Calculated properties

Formula & Space group & Theory & Result & experiment \\
\hline
As8Te3 & R-3m & r2SCAN+rVV10 & R at λ = 450 nm 73 %; R at λ = 550 nm 66 %; R at λ = 633 nm 65 %; R at λ = 650 nm 65 % & - \\
hexagonal IrB & P-6m2 & r2SCAN meta-GGA & average atomic basin volume of iridium from Bader analysis 15.2 Å³; average atomic basin volume of boron from Bader analysis 6.4 Å³ & - \\
Mn4SnSe8 & R-3m & r2SCAN meta-GGA & N(E$_{F}$) with SOC 0.44 per eV per atom & - \\
orthorhombic Y$_{3}$TaO$_{7}$ & Cmcm & r2SCAN meta-GGA & average partial charge on yttrium by Bader partitioning 2.26 e; average partial charge on tantalum by Bader partitioning 3.04 e; average partial charge on oxygen by Bader partitioning -1.40 e & - \\
monoclinic SnV$_{2}$Cl$_{6}$ & C2/m & r2SCAN+U+rVV10 & heat of formation -1.4 eV/atom & - \\
Hf3ZrO8 & P1 & r2SCAN meta-GGA & average electron effective mass 2.60 mₑ & - \\
BaRhAs2 & Fmm2 & r2SCAN meta-GGA & heat of formation -0.9 eV/atom & - \\
orthorhombic HfZnAl & Imma & r2SCAN meta-GGA & average atomic basin volume of hafnium from Bader analysis 17.1 Å³; average atomic basin volume of zinc from Bader analysis 18.2 Å³; average atomic basin volume of aluminum from Bader analysis 14.4 Å³ & - \\
rhombohedral K$_{7}$PbBi$_{2}$B$_{15}$O$_{30}$ & R32 & r2SCAN meta-GGA & heat of formation -2.4 eV/atom & - \\
monoclinic Cs$_{2}$PaCl$_{7}$ & C2/c & r2SCAN+rVV10 & average atomic basin volume of cesium from Bader analysis 37.6 Å³; average atomic basin volume of protactinium from Bader analysis 17.4 Å³; average atomic basin volume of chlorine from Bader analysis 30.8 Å³ & - \\
monoclinic Pb$_{2}$Cu$_{3}$B$_{4}$O$_{11}$ & P2/c & r2SCAN+U & cell volume per atom 12 Å³/atom & volume 11.62 Å³/atom (153 K, diffraction) \\
orthorhombic UTeS & Pnma & r2SCAN meta-GGA & net spin moment 0.0 μB/atom & net moment 0.54 μB/atom (at 5 K, by magnetisation measurements, on a single crystal) \\
YIrIn & P-62m & r2SCAN meta-GGA & bandwidth of hyperbolic dispersion 0.00 eV; ⟨ε$_{2}$^inter⟩ (800–2500 nm) 44 & - \\
MnGe2F6 & C2/c & r2SCAN+U+rVV10 & maximum integrated spin magnetization within an atomic sphere 4.25 μ_B & - \\
monoclinic KTiPSe$_{5}$ & C2/m & r2SCAN+rVV10 & 11 component of the elastic stiffness tensor in Voigt notation 38.9 GPa; 12 component of the elastic stiffness tensor in Voigt notation 10.1 GPa; 13 component of the elastic stiffness tensor in Voigt notation 9.4 GPa; 22 component of the elastic stiffness tensor in Voigt notation 53.9 GPa; 23 component of the elastic stiffness tensor in Voigt notation 7.1 GPa; 33 component of the elastic stiffness tensor in Voigt notation 30.2 GPa & - \\
orthorhombic CaAg$_{2}$HfF$_{8}$ & Pmmm & HSE06 hybrid DFT & calculated E$_{g}$ (direct) 4.59 eV; calculated E$_{g}$ (with SOC) 4.44 eV; calculated spin-orbit-corrected direct band-gap energy 4.50 eV & - \\
rhombohedral Co$_{2}$Sb$_{3}$ & R-3c & r2SCAN meta-GGA & 11 component of the elastic stiffness tensor in Voigt notation 176 GPa; 12 component of the elastic stiffness tensor in Voigt notation 81.5 GPa; 13 component of the elastic stiffness tensor in Voigt notation 80.9 GPa; 33 component of the elastic stiffness tensor in Voigt notation 165 GPa; 44 component of the elastic stiffness tensor in Voigt notation 82.7 GPa; 14 component of the elastic stiffness tensor in Voigt notation -11.4 GPa & - \\
Mg(BF4)3 & P63/m & r2SCAN+rVV10 & bulk modulus 25 GPa & - \\
V3O2F6 & P-1 & r2SCAN + spin-orbit coupling & magnetic anisotropy constant K 0.065 MJ/m³; anisotropy energy E$_{ani}$ 0.017 meV per magnetic atom; spin magnetization μ₀M 0.46 T & - \\
rhombohedral Sr$_{2}$Ni$_{2}$Zn & R-3m & r2SCAN+rVV10 & DOS at E$_{F}$ 0.73 per eV per atom & - \\
rhombohedral Cs$_{2}$CaP$_{2}$O$_{6}$ & R-3m & r2SCAN meta-GGA & ΔE(VB1–VB2) 0.62 eV & - \\
monoclinic Ca$_{3}$NCl$_{3}$ & P2$_{1}$/m & r2SCAN meta-GGA & energy above the convex hull 20 meV/atom; cohesive energy per atom 4.33 eV/atom; ρ 2.55 g/cc & - \\
monoclinic Tl$_{3}$LaPu$_{2}$Se$_{6}$ & C2/m & r2SCAN+rVV10 & net spin moment 0.0 μB/atom & - \\
hexagonal La$_{6}$NiAs$_{2}$ & P-62m & r2SCAN+rVV10 & average atomic basin volume of lanthanum from Bader analysis 26.6 Å³; average atomic basin volume of nickel from Bader analysis 24.5 Å³; average atomic basin volume of arsenic from Bader analysis 31.5 Å³ & - \\